Calculations on K3AsS4 (space group I-43m) (on the lattice of Rb3AsS4) with r2SCAN yield a theoretical band gap of 2.6 eV. With r2SCAN, we obtain for TiV2Co (space group No. 71) a theoretical band gap of 0.0 eV. With GW (G0W0 from PBE), we obtain for NaNCO (space group No. 160) (P = 4 GPa) a theoretical band gap of 7.7 eV. With r2SCAN, we obtain for β-Li3TaO4 (space group C2/c) (at 5 GPa) a theoretical band gap of 5.1 eV. As measured, Li3TaO4 (C2/c) at ambient pressure has a smallest direct gap of 4.85 eV (diffuse reflectance). With r2SCAN, we obtain for V6RhGa (space group No. 200) (-1.5% biaxial strain parallel to (110)) a theoretical band gap of 0.0 eV. With B1WC, we obtain for CdSc2O4 (space group No. 227) (P = 4 GPa) a theoretical band gap of 4.3 eV. With PBEsol, we obtain for Zn6CAs2 (space group P-31m) (at 10 GPa) a theoretical band gap of 0.0 eV. Calculations on AgTeS2 (space group Pmn21) (-1% biaxial strain in the (010) plane) with HSE06 yield a theoretical band gap of 0.0 eV. Calculations on TiPt2S2Se4 (space group No. 156) (P = 0.5 GPa) with r²SCAN+D3(BJ) yield a theoretical band gap of 0.0 eV. With r²SCAN+SOC, we obtain for BaPt2P (space group No. 141) (+1.5% biaxial strain parallel to (110)) a theoretical band gap of 0.0 eV. Calculations on Cd6S2Se3Te (space group No. 8) with PBE0-1/3 yield a theoretical band gap of 2.5 eV. With HSE06, we obtain for Zr3AlC (space group No. 221) (+1% biaxial strain parallel to (001)) a theoretical band gap of 0.0 eV.